Simulation summary

PBE predicts that monoclinic Ti4Nb4C5 in Cm (+2.4% biaxial strain parallel to (001)) has a calculated E_gap of 0.00 eV.
PBE predicts that NiCoAl in F-43m has a lattice constant a of 5.492 Å, a crystallographic density Dx of 5.799 g cm⁻³, a mean nearest-neighbour (NN) spacing of 2.378 Å, a minimum distance from Ni to its nearest neighbors of 2.378 Å and a distance from nickel to the furthest atom in its first coordination sphere of 2.378 Å.
r2SCAN+rVV10 predicts that monoclinic HfTaC2 in Cm has an electronic DOS in a window of about ±0.4 eV centered on the Fermi energy of 0.241 states/eV per atom.
PBE gives NaBa2Ta3O10 in P4/mmm a hole eff. mass (directional harmonic avg.) of 1.676 m0.
r2SCAN gives double perovskite Ba2CoMoO6 (-2% biaxial strain parallel to (001)) a maximum atom-resolved spin moment of 2.681 μB and a spin polarization near EF of -99.97 %. In the lab, unstrained Ba2CoMoO6 (Fm-3m) shows an ordered moment of 2 μB (for Co, 4 K, neutron diffraction).
PBEsol gives δ-WN (-1.5% equibiaxial strain in (11-20), other strain components zero) an electronic DOS in a window of about ±0.2 eV centered on the Fermi energy of 0.470 states/eV per atom, a mean magnitude of the group velocity on the Fermi surface of 7.501 10⁵ m/s, an energy difference ΔE with respect to the unstrained lattice of 14.96 meV/atom and a direction-averaged in-plane stress σip (positive for tension) of -16.14 GPa.
r2SCAN predicts that TiRuO4 in P-421m (+1% biaxial strain in the (100) plane) has an atomic volume of 10.5 Å^3/atom.
PBEsol predicts that GaAl6NAs6 in Cm (remark: doubtful) has a CBM effective mass of 0.11 m0.
optB88-vdW gives rhombohedral Zn7S4Se3 in R3m (-2.4% biaxial strain parallel to (0001)) a calculated direct gap Eg,dir of 1.263 eV.
PBE+U predicts that RbKNi2F6 in P4/mmm has a formation enthalpy of -2.66 eV atom⁻¹.
r2SCAN gives orthorhombic Fe2Ru3Ni3 in Pmmm (-2.4% [010] uniaxial strain) an electronic DOS in a window of about ±0.2 eV centered on the Fermi energy of 0.774 states/eV per atom, a spin polarization near EF of -2.79 % and a maximum atom-resolved spin moment of 2.883 μB.
PBE predicts that Si6GeSn5 in P3m1 (-1% biaxial strain in the (0001) plane) has a strain perpendicular to the (0001) plane of 0.340 %.
LDA predicts that Zn2SO4 in P2/c (-0.75% biaxial strain in the (001) plane) has a hole eff. mass (directional harmonic avg.) of 0.624 m0, an energy difference ΔE with respect to the unstrained lattice of 0.431 meV/atom and a direction-averaged in-plane stress σip (positive for tension) of -0.680 GPa.
CHGNet 0.3.0 (machine-learned potential) predicts that triclinic NaMnO2 in P-1 has an atomic volume of 11.3 Å^3/atom. When NaMnO2 (C2/m) is measured, the volume is 10.70 Å³/atom (diffraction).
PBE gives rhombohedral CaLa2HfZn4 in R-3m (-1% [0001] uniaxial strain) an electronic DOS in a window of about ±0.2 eV centered on the Fermi energy of 0.957 states/eV per atom, an energy difference ΔE with respect to the unstrained lattice of 0.658 meV/atom and a uniaxial tensile stress (negative in compression) of -0.986 GPa.
PBEsol gives monoclinic HfZr2N3 in C2/m (ordered C2/m structure) a formation enthalpy of -1.98 eV atom⁻¹.
PBEsol predicts that Te4Se5 in P1 has an atomic volume of 27.6 Å^3/atom.
PBE gives rock-salt BaTe in Fm-3m (+1.2% uniaxial strain along [001]) an energy difference ΔE with respect to the unstrained lattice of 1.207 meV/atom and a uniaxial tensile stress (negative in compression) of 0.715 GPa.
MACE-MPA-0 (machine-learned potential) gives rhombohedral CaCNSb in R3m (at p = 0.5 GPa) (remark: without LO-TO splitting) a highest phonon wavenumber at q = 0 (without LO–TO splitting) of 1775 cm^-1.
PBEsol predicts that Cr3O in P-31c (-1.2% uniaxial strain along [0001]) has a lattice constant a of 4.565 Å, a unit-cell parameter c of 8.797 Å, a crystallographic density Dx of 7.196 g cm⁻³, a mean nearest-neighbour (NN) spacing of 1.976 Å, a minimum distance from O to its nearest neighbors of 1.973 Å and a distance from oxygen to the furthest atom in its first coordination sphere of 1.999 Å.
r2SCAN gives trigonal WMoN2 in P3m1 (+2% equibiaxial strain in (10-10), other strain components zero) (remark: doubtful) a mean magnitude of the group velocity on the Fermi surface of 3.448 10⁵ m/s.
r2SCAN gives monoclinic Fe3Co5 in Pm a total magnetic moment per atom of 2.12 μB per atom.
SevenNet-0+D3(BJ) (machine-learned potential) gives ferroelectric orthorhombic ZrO2 an atomic volume of 11.6 Å^3/atom. Measurements on it find a volume of 11.28 Å³/atom (diffraction).
rVV10 gives hexagonal NiAs in P6_3/mmc (in the MnAs lattice) a total magnetic moment per atom of 0.00 μB per atom.